First-principles data

In experiments on unstrained V2ZnO4 (I41/amd), the ordered moment is 0.65 μB (for V, 1.8 K, neutron powder diffraction). Calculations on tetragonal V$_{2}$ZnO$_{4}$ (+3% equibiaxial strain in (100), other strain components zero) with DFT-PBEsol yield a density of electronic states g(E) within roughly 0.4 eV on either side of the Fermi level of 0.675 states/eV per atom, a maximum local spin moment of 1.619 Bohr magnetons, a strain energy per atom of 23.06 meV/atom and a mean in-plane stress σ$_{∥}$ (positive = tensile) of 11.65 GPa. With DFT-r2SCAN, we obtain for Al$_{3}$Ni (space group Pmmm, #47) (biaxially strained by -0.8% in the (010) plane) a longest center-to-vertex distance in the Ni coordination polyhedron of 2.743 Å and a lattice strain Δd/d$_{0}$ of the (010) planes of 0.658 %. Calculations on IrNaCs$_{2}$Cl$_{6}$ (space group Fm$\bar{3}$m, #225) with AM05 (remark: doubtful: it includes the strain energy of another functional's geometry) yield a formation enthalpy of -1.33 eV/atom. Calculations on Y2C3N6 (space group C2/m) (+1% uniaxial strain along [010]) with DFT-HSE06 yield a calculated smallest valence-to-conduction band gap at the same k-point of 3.825 eV, a strain energy per atom of 0.354 meV/atom and an axial stress under uniaxial loading (tensile positive) of 1.054 GPa. Calculations on CdHg3MgTe5 (space group R3m) with MACE-MPA-0+D3(BJ) (machine-learned potential) yield a C44 of 10.29 GPa, a Voigt-Reuss-Hill Poisson ratio ν$_{VRH}$ of 0.355, a longitudinal sound velocity v$_{l}$ (polycrystalline) of 2.883 km/s, a transverse elastic wave velocity in the polycrystal of 1.368 km/s and an elastic-constant Debye temperature T$_{D}$ of 140.2 K. With DFT-PBEsol, we obtain for TaNbW6 (space group P4/mmm) (+1% biaxial strain in the (001) plane) (remark: doubtful: the k-mesh, or the interpolation on it, may be too coarse) a density of electronic states g(E) within roughly 0.2 eV on either side of the Fermi level of 0.371 states/eV per atom. Calculations on HfAu$_{3}$NaTe$_{4}$ (space group P$\bar{4}$3m, #215) (biaxially strained by +1.2% in the (001) plane) with DFT-HSE06 yield a calculated E$_{gap}$ of 1.26 eV. Calculations on C$_{5}$H$_{6}$N$_{2}$O$_{4}$ (space group P$\bar{1}$, #2) (pressurized to 1.5 GPa) with LC-ωPBE yield a calculated smallest valence-to-conduction band gap at the same k-point of 10.77 eV. With PBE0, we obtain for Hg$_{3}$CdS$_{4}$ (space group R3m, #160) (uniaxial strain ∥ [1$\bar{1}$00]: +2.4%) a calculated smallest valence-to-conduction band gap at the same k-point of 1.164 eV. With DFT-PBEsol, we obtain for ZnMgHg$_{2}$Se$_{4}$ (space group C2, #5) a V/N of 26.4 Å3/atom. With DFT-r2SCAN, we obtain for Sc4PtAg2Ga (space group R-3m) a C33 of 180.9 GPa, a C44 of 37.12 GPa, a Voigt-Reuss-Hill Poisson ratio ν$_{VRH}$ of 0.331, a longitudinal sound velocity v$_{l}$ (polycrystalline) of 4.611 km/s, a transverse elastic wave velocity in the polycrystal of 2.318 km/s and an elastic-constant Debye temperature T$_{D}$ of 290.1 K. With SevenNet-0 (machine-learned potential), we obtain for Ta$_{5}$BSn$_{3}$ (space group P6$_{3}$/mcm, #193) a Voigt–Reuss–Hill shear modulus of 16.53 GPa, a Young's modulus (Voigt–Reuss–Hill average) of 47.51 GPa, a C11 of 143.7 GPa, a C12 of 128.2 GPa, a C13 of 104.9 GPa and a C33 of 174.4 GPa. Calculations on Hg$_{3}$CdSe$_{3}$Te (space group Amm2, #38) with MACE-MPA-0+D3(BJ) (machine-learned potential) (remark: without LO-TO splitting) yield a highest-frequency Γ mode without LO–TO splitting of 159 cm-1. With DFT-HSE06, we obtain for BiGaSe$_{2}$ (space group R$\bar{3}$m, #166) (keeping the GaBiTe$_{2}$ lattice) a calculated smallest valence-to-conduction band gap at the same k-point of 0.505 eV. Calculations on Na$_{2}$CsAs (space group Fm$\bar{3}$m, #225) with DFT-PBEsol yield a lowest optical phonon frequency at Γ (imaginary shown as negative) of 62.12 cm-1. Experiment gives unstrained InAgS2 (I-42d) a volume of 24.16 Å³/atom (diffraction). Calculations on chalcopyrite InAgS$_{2}$ (space group I$\bar{4}$2d, #122) (uniaxial strain ∥ [110]: -1%) with DFT-PBEsol yield a V/N of 23.8 Å3/atom. Calculations on Al$_{3}$S$_{4}$ (space group C2/m, #12) with DFT-PBEsol yield an elastic-constant Debye temperature T$_{D}$ of 500.2 K. With PET-OMat-S (machine-learned potential), we obtain for ZnAuNi$_{2}$ (space group P4/mmm, #123) a V/N of 13.2 Å3/atom. Calculations on SnRhTe (space group P2$_{1}$/c, #14) (pressurized to 1.5 GPa) with DFT-HSE06 yield a unit-cell edge length a of 6.649 Å, a lattice constant b of 6.580 Å, a lattice constant c of 6.740 Å, a density ρ of 8.867 g/cm3, a ⟨d$_{NN}$⟩ of 2.607 Å and a minimum distance from Rh to its nearest neighbors of 2.587 Å. With DFT-PBEsol, we obtain for Pb4SSe2Te (space group Cmme) (remark: doubtful) a 589 nm extinction coefficient of 3.729. With r2SCAN+D3(BJ), we obtain for SnZrS$_{3}$Se (space group Cm, #8) a V/N of 23.9 Å3/atom. With r2SCAN+SOC, we obtain for Hf$_{2}$Te (space group C2/m, #12) (+3% equibiaxial strain in (001), other strain components zero) a density of electronic states g(E) within roughly 0.4 eV on either side of the Fermi level of 0.680 states/eV per atom. With DFT-r2SCAN, we obtain for SnAl$_{2}$Mn$_{3}$ (space group Cmmm, #65) (remark: doubtful) a V/N of 15.2 Å3/atom. With DFT-PBEsol, we obtain for Co$_{7}$Mn (space group Fm$\bar{3}$m, #225) a formation enthalpy of 0.07 eV/atom.